NiTi [P31m] by PET-OMat-S (machine-learned potential) → mean atomic volume 13.6 Å3/atom [measured: NiTi (P21/m): volume 13.73 Å³/atom (diffraction)]